Simulation summary

Crystal  Symmetry  System  Functional  Remark  Result  lab value
trigonal ordered WS1.75Te0.25  P3m1, #156  -  GFN1-xTB (tight binding)  -  G_VRH 44.04 GPa; VRH Young's modulus 108.9 GPa; c11 216.2 GPa; c12 27.81 GPa; c13 17.85 GPa  -
hexagonal WV2CrN4  P-6m2, #187  -  PET-OMat-S (machine-learned potential)  without LO-TO splitting  highest-frequency Γ mode without LO–TO splitting 657 1/cm  -
trigonal Ba3P2O2Te6  P-3m1, #164  -  PBEsol  -  ΔHf -1.2 eV/atom  -
cubic GaTi3C  Pm-3m, #221  -  MS-B86bl  -  ΔHf -0.7 eV/atom  -
Pb3Ti2SnO9  Cm  -  PBEsol  -  cell volume per atom 13 A^3/atom  -
MnFe2Al4  R-3m  -  PBEsol  -  net magnetization 0.7 Bohr magnetons per atom  -
tetragonal Zn3FeLu4  P4/mmm, #123  cell parameters taken from Sc4FeZn3  PBEsol  -  density of states N(E) averaged over approximately EF ± 0.2 eV 0.758 states/eV per atom; G_VRH 49.05 GPa; VRH Young's modulus 130.6 GPa; c11 176.3 GPa; c12 100.9 GPa; c13 112.1 GPa  -
tetragonal Al4Cu3La2Mg  P-4m2, #115  -  PBEsol  -  G_VRH 35.43 GPa; VRH Young's modulus 92.55 GPa; c11 117.6 GPa; c12 57.48 GPa; c13 65.93 GPa; c33 102.6 GPa  -
cubic Pt6Ti2B  Fm-3m, #225  -  AM05  -  density of states N(E) averaged over approximately EF ± 0.2 eV 1.647 states/eV per atom; largest on-site spin moment 0.000 μ_B  -
ordered GeSe0.5Te0.5  -  nanosheet, ε_biax = +1.5% in plane  WC  -  calculated band gap 0.7 eV  -
Zn2SbTi3O8  R-3m  -  PET-OMat-S (machine-learned potential)  -  c44 57.72 GPa; isotropic Poisson ratio (VRH) 0.308; speed of sound (longitudinal, polycrystalline) 6.277 km/s; transverse acoustic velocity vT in polycrystalline form 3.309 km/s; θD from the mean sound velocity 481.5 K  -
monoclinic TiCaP2O8  C2/m, #12  +3.6% biaxial strain parallel to (100), zero out-of-plane strain  CAM-B3LYP  -  strong optical absorption onset E_onset at 10 μm⁻¹ 7.559 eV; R at 589 nm 5.783 %; 589 nm refractive index 1.633; extinction coefficient k at 589 nm 0.000; 193 nm refractive index 1.843; extinction coefficient k at 193 nm 0.000  -
tetragonal Al3Ni2  I4/mmm, #139  uniaxially strained by +1.2% along [100]  r2SCAN  -  density of states N(E) averaged over approximately EF ± 0.2 eV 0.248 states/eV per atom; strain energy per atom 0.416 meV per atom; uniaxial normal stress (compression negative) 0.830 GPa  -
tetragonal AgPt5P  P4/mmm, #123  -  PBEsol  -  K0 238 GPa  -
hexagonal ZnTe (zinc telluride)  P6422, #181  under 4 GPa pressure  GLLB-SC  -  harmonic average of the effective mass of holes over crystal directions 0.262 mₑ  ZnTe (zincblende, F-43m) at ambient pressure: hole mass 0.65 m_e (300 K)
orthorhombic Re2U  -  +3% biaxial strain parallel to (001), zero out-of-plane strain  PBEsol  -  density of states N(E) averaged over approximately EF ± 0.4 eV 1.754 states/eV per atom; strain energy per atom 51.80 meV per atom; half-trace of the in-plane stress tensor (compression negative) 14.60 GPa  -
trigonal CuLiNaF6  P-31c, #163  -  PBEsol  -  spin polarisation of the electronic states near the Fermi level 77.47 %; largest on-site spin moment 0.496 μ_B  -
trigonal Sn2V2S7Se  P3m1, #156  -  r2SCAN  -  net magnetization 0.2 Bohr magnetons per atom  -
monoclinic Mn5Si2  C2/m, #12  -  r2SCAN  doubtful  ΔHf -0.1 eV/atom  -
Ni2VPO7  Cm  spins parallel  r2SCAN  -  net magnetization 0.4 Bohr magnetons per atom  -
orthorhombic Cu3Pt  Pmm2, #25  uniaxially strained by -2% along [010]  TASK  -  R at 589 nm 62.02 %; 589 nm refractive index 2.508; extinction coefficient k at 589 nm 3.756; 193 nm refractive index 1.406; extinction coefficient k at 193 nm 1.722  -
triclinic C6H7ClO3  P1, #1  -  HSE06+D3  -  cell volume per atom 9 A^3/atom  -
Ta7Mo  R-3m  -  PET-OMat-S (machine-learned potential)  without LO-TO splitting  highest-frequency Γ mode without LO–TO splitting 182 1/cm  -
GeF4  C2/c  +1% biaxial strain in the (010) plane  r2SCAN+D3(BJ)  -  cell volume per atom 14 A^3/atom  unstrained GeF4 (I-43m): volume 16.50 Å³/atom (diffraction)